We ran GGA-PBEsol on B4 Ta3 (No. 71) and found that its calculated band gap is 0.0 eV.

We ran sX-LDA on Cd1 Pb3 S4 (No. 74) and found that its calculated band gap is 0.9 eV.

When Ni3 O7 Zn1 (No. 148) (+1% (0001) biaxial strain) is calculated with r²SCAN, the calculated band gap is 1.1 eV.

We ran MS1 on P (Pa-3) (at 4.5 GPa) and found that its calculated band gap is 0.0 eV. When P (orthorhombic layered black phosphorus, Cmce) at ambient pressure is measured, the band gap is 0.3 eV (electrical measurements).

When Mo2 Nb1 S8 Sn1 (No. 38) (-2.4% axial strain along [001] at fixed cross-section) is calculated with HSE12, the calculated band gap is 0.0 eV.

We ran GGA-PBEsol on Ba1 O6 (No. 15) ([001]–[010] shear strain: +1.2%) and found that its calculated band gap is 0.0 eV.

When Ba4BiO6 (R-3c) (+2.4% biaxial strain in the (10-10) plane, other dimensions held) is calculated with HSE, the calculated band gap is 0.0 eV.

When Na2 O4 U1 (No. 65) is calculated with HSE, the calculated band gap is 4.1 eV.

We ran PBEsol+SOC on Hf3Mn2Ag (P4/mmm) and found that its calculated band gap is 0.0 eV.

We ran HSE12 on β-acetonitrile (C2H3N) and found that its calculated band gap is 8.7 eV.

When Fe4 Re1 V1 (No. 216) (+1% (001) biaxial strain) is calculated with PBEsol+DMFT, the calculated band gap is 0.0 eV.

We ran LDA on Cu1 Nb6 Ni1 (No. 200) and found that its calculated band gap is 0.0 eV.

We ran HSE on Cd2 In1 O6 Sb1 (No. 146) (uniaxial strain ∥ [0001]: +1.5%) and found that its calculated band gap is 2.3 eV.

We ran HSE on hexagonal ZnTiO3 (uniaxial strain ∥ [0001]: +1%) and found that its calculated band gap is 4.8 eV. When unstrained ZnTiO3 (R-3) is measured, the band gap is 3.1 eV.

When Hf2CrRh (P4/mmm) is calculated with GGA-PBEsol, the calculated band gap is 0.0 eV.

We ran HSE on Ga4N2PAs (P3m1) (P3m1 order with 40% unlike pairs) and found that its calculated band gap is 0.0 eV.

When Al1 As1 Ga6 Sb6 (No. 160) (under 4 GPa) is calculated with rSCAN, the calculated band gap is 0.0 eV.

We ran r²SCAN on Br4 Cl2 In1 Lu1 (No. 5) (with the lattice vectors of YLuCl2Br4) and found that its calculated band gap is 3.3 eV.

We ran HSE12s+SOC on Ir2 Y1 Zn3 (No. 191) and found that its calculated band gap is 0.0 eV.

When lapieite (CuNiSbS3) (+1% (001) biaxial strain) is calculated with HSE, the calculated band gap is 1.5 eV.

When Cd4 S3 Sn1 Te2 (No. 160) is calculated with optB88-vdW, the calculated band gap is 0.0 eV.

When Ga1 Nb3 Rh1 V3 (No. 146) is calculated with optB86b-vdW, the calculated band gap is 0.0 eV.

We ran GLLB-SC on Cs4ZnCdSb2H2 (Pm) (-0.5% uniaxial strain along [001]) and found that its calculated band gap is 2.5 eV.

When orpiment (As2S3) (No. 14) (uniaxial strain ∥ [001]: -2.4%) is calculated with r2SCAN+D3(BJ), the calculated band gap is 2.1 eV. As measured, unstrained As2S3 (monoclinic, P21/c) has a band gap of 2.5 eV.